At the DFT-PBE level, trihafnium tetranitride (Hf3N4) in Cmc21 shows a formation energy of -1.40 eV per atom. According to r²SCAN+U, lepidocrocite (iron(III) oxyhydroxide) in Cmcm has a formation energy of -1.43 eV per atom. Experimentally, it has a formation enthalpy of -549.6 kJ/mol (powder, 298.15 K, acid-solution calorimetry). At the r²SCAN+rVV10 level, Mg2CdSb2 in P-3m1 shows a formation energy of -0.28 eV per atom. According to DFT-r2SCAN, Ba2TaMoO6 in P-3m1 has a formation energy of -2.94 eV per atom. According to DFT-r2SCAN, FeCo2Si2 in C2/m has a formation energy of -0.37 eV per atom. At the DFT-r2SCAN level, KNaBi2Ti4O12 in Amm2 shows a formation energy of -2.65 eV per atom. At the r²SCAN+rVV10 level, GeC4F3 in P2 shows a formation energy of -1.20 eV per atom. According to r²SCAN+U+rVV10, Cr2VO3(OH)3 in Pmn21 has a formation energy of -1.96 eV per atom.